BaSn2O3 (Pca21) by r2SCAN0 → theoretical widest DOS gap near the Fermi level E_F 2.884 eV, theoretical HOMO-LUMO gap 2.884 eV
chalcopyrite-type P2SiZn by HSEsol → theoretical widest DOS gap near the Fermi level E_F 1.872 eV, theoretical HOMO-LUMO gap 1.872 eV; vs experiment: band gap = 2.13 eV (chalcopyrite, 300 K, pseudodirect, undoped)
chalcopyrite CuAlSe2 (I-42d), Ru substituting for Al, 1 in 10 by HSE06 (remark: doubtful) → theoretical widest DOS gap near the Fermi level E_F 0.836 eV, theoretical HOMO-LUMO gap 0.836 eV; vs experiment: undoped CuAlSe2 (chalcopyrite, I-42d): band gap = 2.7 eV (298 K)
trigonal ordered SnS1.8Se0.2 (P3m1), In at the Sn position (InSn) (site 5 of 5), 1 in every 15 substituted by vdW-DF2 → theoretical widest DOS gap near the Fermi level E_F 0.874 eV, theoretical HOMO-LUMO gap 0.000 eV
ZnTiN2 (I-42d), P substituting for N, 1 in 16 by r2SCAN+D3(BJ)-ATM → theoretical widest DOS gap near the Fermi level E_F 1.399 eV, theoretical HOMO-LUMO gap 1.399 eV
wolframite-type MoNiO4 (P2/c), Ga at the Ni position (GaNi), 1 in every 4 substituted by r2SCAN (remark: not the ground state) → theoretical widest DOS gap near the Fermi level E_F 1.228 eV, theoretical HOMO-LUMO gap 0.000 eV; vs experiment: undoped MoNiO4 (P2/c): band gap = 1.7 eV (polycrystal, 295 K, optical reflectance edge)
orthorhombic Hg3S4Se2Zn3 (Pmm2), Te at the S position (TeS) (site 1 of 4), 1 in every 8 substituted by HSE06 → theoretical widest DOS gap near the Fermi level E_F 0.963 eV, theoretical HOMO-LUMO gap 0.963 eV
hexagonal FSeY (P6_3/mmc), I at the Se position (ISe), 1 in every 8 substituted by HSE06 (remark: doubtful: differences from other cells or methods may come from unequal k-meshes, smearings or other settings) → theoretical widest DOS gap near the Fermi level E_F 2.614 eV
tetragonal GaGeNaS4 (I-4), Fe at the Ge position (FeGe), 1 in every 4 substituted by DD-r2SCANH → theoretical widest DOS gap near the Fermi level E_F 1.757 eV, theoretical HOMO-LUMO gap 1.757 eV, net μ_spin per cell 4 μB, maximum site-projected spin moment 3.537 μB
Na5NpO6 (C2/m) by HSE06 → theoretical widest DOS gap near the Fermi level E_F 3.300 eV, theoretical HOMO-LUMO gap 3.300 eV
monoclinic BrCl2IMn2 (Cm), Cu at the Mn position (CuMn) (next to 3 Br and 3 Cl), 1 in every 8 substituted by HSE06 → theoretical widest DOS gap near the Fermi level E_F 2.889 eV, theoretical HOMO-LUMO gap 0.074 eV, net μ_spin per cell 4.001 μB, maximum site-projected spin moment 4.623 μB
orthorhombic GeSi5 (Pmm2), B at the Si position (BSi) (site 3 of 7), dopant: B, 10% by r2SCAN → theoretical widest DOS gap near the Fermi level E_F 0.350 eV, theoretical HOMO-LUMO gap 0.000 eV
MgPd3O6 (Cmmm) by HSE06 → theoretical widest DOS gap near the Fermi level E_F 1.331 eV, theoretical HOMO-LUMO gap 1.331 eV
Cs2TiSb2 (Ibam), neutral Sb vacancy, 30-atom cell by HSE06 → theoretical widest DOS gap near the Fermi level E_F 0.906 eV, theoretical HOMO-LUMO gap 0.906 eV, net μ_spin per cell 3 μB, maximum site-projected spin moment 1.212 μB
KTl4Br5 (Immm), Cl substituting for Br (site 1 of 3), 1 in 15 by HSE12 → theoretical widest DOS gap near the Fermi level E_F 3.490 eV, theoretical HOMO-LUMO gap 3.490 eV
trigonal HgMgS6Zn4 (P3m1), neutral interstitial Li atom (Li(i)), 36-atom host supercell by HSE06 → theoretical widest DOS gap near the Fermi level E_F 2.067 eV, theoretical HOMO-LUMO gap 0.000 eV